Within r2SCAN, KAlF$_{4}$ [No. 123] is found to have a V/N of 13.5 A^3/atom. Experimentally, KAlF4 (P4/mbm) has a volume of 13.06 Å³/atom (diffraction).

IrSCl$_{3}$ [No. 4] was studied in r2SCAN+rVV10, where its V/N equals 24.2 A^3/atom.

Within r2SCAN, Hf$_{2}$Au$_{2}$Sn [No. 136] is found to have a max. atomic moment of 0.19 μB, a magnetisation μ$_{0M}$ of 0.06 T, an abs(P(E$_{F}$)) of 10 % and a FM stabilisation energy against the most favourable competing order of 8 meV per magnetic atom.

PbMgO3 [R-3] was studied in r2SCAN, where its bulk modulus B$_{0}$ equals 138 GPa.

Within PBE, Ta$_{3}$NbIrPt$_{3}$ [No. 25] (without spin polarization) is found to have a bulk modulus B$_{0}$ of 246 GPa.

Within r2SCAN, NaLiCO$_{3}$ [No. 189] is found to have a calculated smallest direct band-gap energy E$_{g}$,dir of 5.04 eV.

TlSbTe$_{2}$ [No. 2] was studied in r2SCAN+rVV10, where its ΔE$_{f}$ equals -0.21 eV per atom.

Within r2SCAN+rVV10, calcite-type VBO3 [R-3c] is found to have a max. atomic moment of 1.59 μB and a magnetisation μ$_{0M}$ of 0.53 T. Experimentally, it has a saturation moment per atom of 0.362 μB (single crystal, static magnetisation).

Within PBE, L12 Fe3Ga [Pm-3m] is found to have a V/N of 12.2 A^3/atom. Experiment gives it a volume of 12.45 Å³/atom (diffraction).

Within PET-MAD, CsAlTiO4 [F-43m] (temperature: 1200) is found to have a mean linear thermal expansion coefficient from 300 to 1200 K by molecular dynamics with a universal interatomic potential of 1.2 ppm/°C and a max-to-min spread Δα of the unit-cell axial expansivities between 300 and 1200 K in MD simulations using a universal potential of 0.0 ppm/°C.

Sr2CrF6 [Immm] was studied in r2SCAN+U, where its calculated smallest direct band-gap energy E$_{g}$,dir equals 1.87 eV.

Within r2SCAN, Na$_{2}$CdO$_{2}$ [No. 19] is found to have a V/N of 14.1 A^3/atom.